DFT results

| compound | symmetry | functional | volume [Å^3/atom] | measured |
|---|---|---|---|---|
| Nb12PtGe3 | Fm-3, #202 | DFT-r2SCAN | 17.1 | - |
| NdWN3 | Pna2_1, #33 | r2SCANh | 12.6 | - |
| InGa2N3 | Cc, #9 | r2SCANh | 12.5 | - |
| ScTi4N6 | Cmcm, #63 | DFT-r2SCAN | 10.1 | - |
| MnSc2Se2S2 | Cm, #8 | DFT-HSE06 | 21.8 | - |
| BaCdTi2O6 | Fm-3m | DFT-HSE06 | 11.9 | - |
| Ag2GeO3 | P-1 | DFT-r2SCAN | 13.5 | - |
| Sc4Rh3Ir | Im-3m, #229 | DFT-r2SCAN | 16.6 | - |
| Sc2Cu2In | P4/mbm, #127 | DFT-r2SCAN | 17.9 | - |
| LaAgO2 | P6_3/mmc, #194 | DFT-r2SCAN | 19.4 | - |
| PbHfCl6 | C2/c, #15 | r2SCAN+rVV10 | 27.1 | - |
| TaO(PO4) | Imm2, #44 | DFT-r2SCAN | 11.8 | TaO(PO4) (P21/c): volume 14.08 Å³/atom (diffraction) |
| Cs2NdIO6 | Fm-3m | r2SCAN+rVV10 | 16.0 | - |
| chalcopyrite CaGeN2 | - | r2SCANh | 13.1 | - |
| La4Ir6O19 | I23, #197 | DFT-r2SCAN | 12.8 | - |
| NaAgIn2Se4 | R-3m, #166 | r2SCAN+rVV10 | 22.9 | - |